According to RPA@r²SCAN, NbV2C2 (space group R-3m, rhombohedral) has a formation energy per atom of -0.6 eV per atom.
According to HSE06 hybrid DFT, Cd4S2SeTe (space group C2/m) has a formation energy per atom of -0.5 eV per atom.
At the PET-OMAD-S (machine-learned potential) level, ordered Al0.6Ga0.4Sb0.4As0.6 (space group Cm, monoclinic) shows a formation energy per atom of -0.3 eV per atom.
At the RPA@r²SCAN level, IrRhCuGa (space group F-43m, cubic) shows a formation energy per atom of -0.3 eV per atom.
At the r2SCAN meta-GGA level, Al4BiAsSb2 (space group R3m, rhombohedral) shows a formation energy per atom of -0.3 eV per atom.
According to MS-B86bl, In4BPSb4 (space group R3m, rhombohedral) (remark: doubtful: it includes the strain energy of another functional's geometry) has a formation energy per atom of 0.3 eV per atom.
At the GGA-PBEsol level, TiMoN2 (space group I41/amd) shows a formation energy per atom of -1.1 eV per atom.
According to TM, Ag5Cu3 (space group P4/mmm, tetragonal) (remark: doubtful: it includes the strain energy of another functional's geometry) has a formation energy per atom of 0.1 eV per atom.
According to PET-OMat-S (machine-learned potential), L12 PdAu3 has a formation energy per atom of -0.1 eV per atom. As measured, PdAu3 (alloy, Fm-3m) has a formation enthalpy of -32 kJ/mol, or -0.082 eV/atom (298 K, direct reaction calorimetry).
At the rMS-RPBEl level, PbSiGe6 (space group I-4, tetragonal) (remark: doubtful: it includes the strain energy of another functional's geometry) shows a formation energy per atom of 0.1 eV per atom.
According to optB88-vdW, Sn3S3Se2Te (space group R3, rhombohedral) has a formation energy per atom of -0.3 eV per atom.
According to HSE06 hybrid DFT, YScSe2 (space group R-3m, rhombohedral) (remark: doubtful: it includes the strain energy of another functional's geometry) has a formation energy per atom of -1.8 eV per atom.
According to DFT-LDA, ordered Cs0.5K0.5NbO3 (space group R3m, rhombohedral) (remark: doubtful: it includes the strain energy of another functional's geometry) has a formation energy per atom of -2.7 eV per atom.
At the GGA-PBEsol level, CaAgIn (space group I4/mmm) shows a formation energy per atom of -0.4 eV per atom.
According to HSE06 hybrid DFT, ordered In0.5Ga0.25Al0.25Sb (space group Pm, monoclinic) has a formation energy per atom of -0.2 eV per atom.
At the OFR2 level, YAgSi (space group P-6m2, hexagonal) shows a formation energy per atom of -0.6 eV per atom.